DFT results

Ga₃AlAs₃Sb in Cm, [010], [100] shear strain component = +3.6%; MACE-MPA-0 (machine-learned potential); strain-induced change in total energy: 2.151 meV/atom; τ: 0.773 GPa
LuNbO₄ in P-4m2, external pressure of 16 GPa; PBE+rVV10L; volume per atom: 10.5 Å³/atom
Ba2SrZr3O9 in Pmm2; HSEsol; computed minimum direct band gap: 4.956 eV
KLiTaNbO₆ in R3; SevenNet-0 (machine-learned potential); volume per atom: 12.9 Å³/atom
Cu2ZnHfO4 in P-3m1; MACE-MPA-0 (machine-learned potential); ΔH_f: -1.62 eV per atom
silver subfluoride (Ag2F) in P-3m1; DFT-LDA; density of states at the Fermi level: 0.131 states/eV per atom
GeSi₅C₆ in P3m1, -1.5% uniaxial deformation along [11-20]; GLLB-SC; directional harmonic mean hole mass ⟨1/m_h*⟩⁻¹: 0.545 m_0
MoSSe, sheet, -2% biaxial strain in its plane; GFN1-xTB (tight binding); strain-induced change in total energy: 8.181 meV/atom; mean in-plane 2D stress (positive = tensile): -2.142 N/m
K2ClBr in P4mm; GGA-PBE; directional harmonic mean hole mass ⟨1/m_h*⟩⁻¹: 1.282 m_0
Nb₃Ge in Pm-3m; r²SCAN; a-axis length: 4.087 Å; density: 8.548 g/cc; mean nearest-neighbour distance: 2.890 Å; vs expt.: Nb3Ge (β-W type, Pm-3n): density = 8.47 g/cm³ (X-ray density)
Cd2HgTe3 in C222, +3% biaxial strain in the (001) plane, other dimensions held; Stillinger-Weber (force field); strain-induced change in total energy: 17.08 meV/atom; mean in-plane stress (negative in compression): 2.551 GPa
ordered SnS₀.₅Se₁.₅ in P3m1, (0001)-plane biaxial strain: +1%; PET-OMat-S+D3(BJ) (machine-learned potential); volume per atom: 24.8 Å³/atom
HfS₂, sheet; DFT-LDA; CBM depth below vacuum: 5.41 eV
rocksalt TaC in Fm-3m; GGA-PBEsol; density of states within about 0.2 eV of the Fermi energy: 0.310 states/eV per atom; avg. Fermi velocity v_F: 9.762 10⁵ m/s; polycrystalline shear modulus in the Voigt-Reuss-Hill approximation: 227.1 GPa; Young's modulus (Voigt–Reuss–Hill average): 558.8 GPa; stiffness matrix element C11: 771.2 GPa; stiffness matrix element C12: 132.5 GPa; vs expt.: shear modulus = 220 GPa (B1, 300 K), Young's modulus = 537 GPa (face-centered cubic), C11 = 595 GPa (B1, single crystal, ultrasonics), C12 = 150 GPa (B1, single crystal, neutron data)
Li₂PdIn in F-43m, +2.25% strain along the [111] axis, no transverse cell relaxation; GGA-PBEsol; density of states within about 0.2 eV of the Fermi energy: 0.374 states/eV per atom; avg. Fermi velocity v_F: 8.773 10⁵ m/s; strain-induced change in total energy: 2.557 meV/atom; uniaxial stress (tension positive): 2.567 GPa
ordered Mg₀.₅Zn₀.₅O in P-4m2, ε_biax = +1.5% in the (001) plane, all other strains zero; HSE06@PBE; computed electronic band gap: 3.48 eV; vs expt.: Mg0.5Zn0.5O (alloy, P63mc): band gap = 4.5 eV (film)
CePd₂Ga₂ in P4/nmm, ε_biax = +1.5% in the (110) plane, all other strains zero; GGA-PBEsol; net magnetization: 0.15 μ_B/atom
WSe₃ in P4/ncc; DFT-LDA; directional harmonic mean hole mass ⟨1/m_h*⟩⁻¹: 0.586 m_0
In2TeSe, sheet; r²SCAN (remark: doubtful); ionization potential: 5.67 eV
PtSe₂, sheet; GGA-PBE; CBM depth below vacuum: 4.35 eV
Hg₂ZnTe₃ in Imm2, -1.5% uniaxial deformation along [100]; GGA-PBE; strain-induced change in total energy: 1.043 meV/atom; uniaxial stress (tension positive): -0.635 GPa
Mn2Fe2PtNi3 in Amm2; GGA-PBEsol; computed electronic band gap: 0.00 eV
RuWO5 in Amm2, -0.75% biaxial strain in the (100) plane; r²SCAN; density of states at the Fermi level: 0.235 states/eV per atom
ordered Ga₀.₅Al₀.₅N in R-3m; PET-MAD-S 1.6 (machine-learned potential); volume per atom: 8.8 Å³/atom